Computed values

Compound; Symmetry; System; Functional; Calculated band-gap energy [eV]; measured
Cu2CrAlO4; C2/m; -; HSE; 3.50; Cu2CrAlO4 (alloy, R-3m): smallest direct gap 3.17 eV (film, transmittance)
Ca4SeSF4; Cmmm, orthorhombic; -; HSE; 4.03; -
BaPo; Fm-3m; -; GGA-PBEsol; 1.29; -
Hf2ZrSSe5; P3m1, trigonal; lattice parameters set to Hf2TiSSe5 values; HISS; 0.98; -